According to HSE06@PBE, a nanosheet of rhombohedral PbHgTe2 (#160) (1-layer-thick film) has a theoretical smallest direct gap of 1.109 eV.
At the rVV10 level, a sheet of SnGeSeTe (Pmc21) (3 layers) (remark: doubtful) shows an ionization energy of 4.34 eV.
At the DFT-PBEsol level, the hexagonal TiCu(11-20) surface (#187) (6.6 Å thick film) shows a mean NN distance of 2.535 Å, a z_max − z_min of the slab's atomic positions of 5.340 Å and a separation of the closest pair of atoms of 2.507 Å.
At the DFT (r2SCAN) level, the Ta_{Cr} defect in hexagonal Rb3Cr2Cl9 (#194) (1 of 4 replaced) shows a theoretical maximum bandgap in the neighbourhood of the Fermi energy of 1.760 eV and a theoretical HOMO-LUMO energy gap ΔEHL of 0.032 eV.
At the DFT-PBE level, the zinc blende gallium antimonide(110) surface (17.6 Å thick film) shows a surface formation energy of 0.45 J/m^2.
According to hybrid DFT (HSE06), cubic HfNiSi (#216) has a theoretical smallest direct gap of 1.593 eV.
At the AM05 level, the L10 PtFe(110) surface (#123) (7.6 Å thick film) shows a theoretical VBM–CBM gap of 0.00 eV.
According to revPBE, the neutral Va_{Se} defect (site 2 of 2) in orthorhombic CdZnSe2 (#26) (32-atom host supercell, chemical potentials taken from the elemental phases) (remark: doubtful: it includes the strain energy of another functional's geometry) has an E_f of 2.29 eV.
According to HSE06@PBE, the rhombohedral Li2HCl(11-20) surface (#166) (8.3 Å thick film) has a theoretical smallest direct gap of 4.596 eV.
According to PBEsol+D3(BJ), the orthorhombic LiBC5(010) surface (#38) (3.8 Å thick film) has a work function φ of 5.43 eV.
When GeS (Pnma) is measured, the band gap is 1.59 eV (single crystal, room-temperature absorption). According to rev-vdW-DF2, orthorhombic germanium monosulfide has a theoretical maximum bandgap in the neighbourhood of the Fermi energy of 1.086 eV and a theoretical HOMO-LUMO energy gap ΔEHL of 1.086 eV.
At the DFT-PBE level, rhombohedral NaCrSSe (#160) shows a magnetic moment per atom of 0.75 μ_B/atom.